Simulation summary

ordered AuAlS0.5Se1.5 (No. 5) was studied in rVV10+U, where its directionally averaged hole effective mass (harmonic mean) equals 1.079 m_e, its VRH shear modulus G equals 13.96 GPa, its Young's modulus E in the Hill approximation equals 37.39 GPa, its ν_H equals 0.340 and its polycrystalline longitudinal elastic wave velocity v_l equals 3.047 km/s.
Within PBE0@PBE, Cd2HgZnS4 (P-4m2) is found to have a computed bandgap energy of 2.42 eV.
calcite-type GaBO3 (R-3c) was studied in r2SCAN, where its volume equals 8.6 Å3/atom. Experimentally, GaBO3 (R-3c) has a volume of 8.53 Å³/atom (100 K, diffraction).
Within PET-MAD-S 1.6+D3(BJ) (machine-learned potential), Ga4B2N4AsP (Cm) is found to have a volume of 11.7 Å3/atom.
Within PET-OMAD-S (machine-learned potential), ordered GeS0.2Se0.2Te0.6 (No. 8) (+1% biaxial strain in the (001) plane) is found to have an E_strain of 0.834 meV/atom and a ⟨σ_∥⟩ (tension positive) of 0.557 GPa.
FeAsF6 (No. 148) was studied in LDA (remark: not the ground state), where its net spin moment equals 0.62 μB/atom.
Within PBEsol, BaSeBr (No. 71) (-3% uniaxial strain along [010]) (remark: without LO-TO splitting) is found to have a highest-frequency Γ mode without LO–TO splitting of 267 cm⁻¹.
Sr2Ba2P2O (No. 139) was studied in MACE-MPA-0 (machine-learned potential) (remark: without LO-TO splitting), where its highest-frequency Γ mode without LO–TO splitting equals 310 cm⁻¹.